- Ti2IrPdSi4 (Pm): PBE near-Fermi-level density of states (DOS, window half-width ≈ 0.2 eV) 0.443 states/eV per atom
- BaSrGa2As2 (Pm, No. 6): PBEsol atomic volume 27 Å³/atom
- Li5MnCo4O10 (C2/m, No. 12): PBE+U unit-cell parameter a 12.48 angstrom, unit-cell parameter b 2.875 angstrom, cell parameter along the c axis 9.538 angstrom, cell angle beta (conventional cell) 100.2 °
- RuRhCo (Imm2, No. 44): r2SCAN net magnetization 0.6 μB per atom
- ordered Sn1.5Si0.5Pb3 (R3m, No. 160): LDA atomic volume 34 Å³/atom
- HfZrMn2Si2 (P-62m, No. 189): SevenNet-l3i5 (machine-learned potential) atomic volume 15 Å³/atom
- HfSnO4 (Cmmm, No. 65): PET-OMat-S (machine-learned potential) lowest optical phonon frequency at Γ (imaginary shown as negative) 66.17 cm-1
- YSc2N3 (P2_1/m, No. 11): PET-OMAD-S (machine-learned potential) atomic volume 12 Å³/atom
- cadmium chromium selenide spinel: LDA maximum site-projected spin moment 3.188 μ_B
- scandium tantalate (P-1, No. 2), +1.5% uniaxial strain along [100]: SevenNet-l3i5 (machine-learned potential) atomic volume 11 Å³/atom
- Ta4NbC5 (R-3m): SCAN near-Fermi-level density of states (DOS, window half-width ≈ 0.2 eV) 0.328 states/eV per atom
- δ-WN (P-6m2): rev-vdW-DF2 (remark: without LO-TO splitting) maximum zone-center phonon frequency (no LO-TO splitting) 471 cm-1
- W2MoS3Se3, free-standing 2D crystal, -1.2% uniaxial strain in its plane, at right angles to a shortest lattice vector: HSE06@PBE (remark: doubtful) ionisation energy 5.5 eV
- gamma-cuprous chloride, started as zinc blende: PBE+U computed electronic band gap 1.7 eV; vs measured: band gap 3.42 eV (single crystal, direct)
- β′-CdAg: r2SCAN atomic volume 19 Å³/atom; vs measured: volume 18.46 Å³/atom (diffraction)
- epsilon-tantalum mononitride (P-62m, No. 189): r2SCAN ΔHf -1.4 eV per atom; vs measured: TaN (phase not stated): formation enthalpy -252.3 kJ/mol (298 K)
- Sc2AlN3 (C2/m, No. 12): HSE06 (remark: doubtful: it includes the strain energy of another functional's geometry) ΔE vs. Immm order -8.731 meV/atom
- ordered Mg0.5Zn0.5O (R-3m, No. 166): PBEsol arithmetic mean of the Voigt and Reuss shear moduli 85.97 GPa, Hill-averaged Young's modulus 221.3 GPa, total energy with respect to the P-4m2 structure -15.37 meV/atom, ν (Hill average) 0.287, polycrystalline longitudinal sound velocity 7.374 km/s
- AgZn2GaO4 (P2/m, No. 10), at 2 GPa: PBEsol unit-cell parameter a 5.373 angstrom, unit-cell parameter b 2.944 angstrom, cell parameter along the c axis 6.233 angstrom, ρ_calc 6.952 g/cm^3, average nearest-neighbor distance 2.001 angstrom, shortest O–neighbor distance in the first coordination shell 1.970 angstrom
- TiVCo2Si2 (P2_1/m, No. 11): LDA computed electronic band gap 0.0 eV
- NaBr (Fm-3m), on the lattice of AgBr: HSE03 computed electronic band gap 5.5 eV; vs measured: unstrained NaBr (NaCl structure, Fm-3m): band gap 7.5 eV
- 3C-silicon carbide (F-43m, No. 216), -1% biaxial strain in the (001) plane: PBE ρ_calc 3.214 g/cm^3, average nearest-neighbor distance 1.888 angstrom, shortest C–neighbor distance in the first coordination shell 1.888 angstrom, longest center-to-vertex distance in the C coordination polyhedron 1.888 angstrom, out-of-plane strain ε⊥ for the (001) orientation 0.654 %; vs measured: unstrained SiC (β, F-43m): density 3.16 g/cm³
- K2TeO3 (P-3), -4.5% biaxial strain in the (0001) plane: LAK computed lowest direct bandgap 4.078 eV
- WO3 (Pm-3m), -2.4% uniaxial strain along [111]: PBE E(ε) − E(0) 4.807 meV/atom, uniaxial stress σ (positive in tension) -4.418 GPa
- Li3Ag2F5 (Immm, No. 71): PET-MAD-S 1.6 (machine-learned potential) atomic volume 11 Å³/atom
- Cr3Si-type triniobium aluminide, +1% biaxial strain in the (110) plane: revPBE near-Fermi-level density of states (DOS, window half-width ≈ 0.2 eV) 1.401 states/eV per atom
- hafnium germanate (C2/m, No. 12): PBEsol lowest optical phonon frequency at Γ (imaginary shown as negative) 79.65 cm-1, mean high-frequency relative permittivity 3.996, polarization-averaged long-wavelength refractive index 1.999
- Al2NP (R3m, No. 160), +1.5% biaxial strain in the (0001) plane, other dimensions held: PBE E(ε) − E(0) 5.203 meV/atom, mean biaxial stress (tension positive) 3.589 GPa
- Ba3Ti2SnO9 (Cmmm, No. 65), at 10 GPa: MS2 (remark: doubtful) hole eff. mass (directional harmonic avg.) 1.166 mₑ
- Al3As2Sb (Imm2): PBE atomic volume 26 Å³/atom
- cubic silver(I) oxide (Pn-3m, No. 224): PW91 (remark: doubtful: the gap is so narrow that the bands may be crossed or inverted) computed lowest direct bandgap 0.054 eV; vs measured: band gap 1.2 eV (300 K)
- TiMoS3Se (P3m1): PBE+D3(BJ) ΔHf -1.1 eV per atom